Computed values

Within PBEsol, rhombohedral intermetallic NiPt in No. 166 is found to have a magnetization M of 0.5 Bohr magnetons per atom. When NiPt (disordered, Fm-3m) is measured, the saturation moment per atom is 0.25 μB (disordered, vibrating sample magnetometer).
alpha-GeTe in R3m was studied in LDA, where its volume per atom equals 26 Å³/atom. Measurements on GeTe (Fm-3m) find a volume of 27.16 Å³/atom (diffraction).
tetragonal Cu4TiS4 (copper titanium sulfide) in No. 121 (-4.5% biaxial (001) strain at constant perpendicular cell length) was studied in LDA, where its E_strain equals 51.60 meV atom⁻¹ and its mean biaxial stress (tension positive) equals -12.46 GPa.
tetragonal NaLaSn2O6 (sodium lanthanum tin oxide) in No. 123 was studied in PBE, where its formation energy from the elements equals -2.0 eV/atom.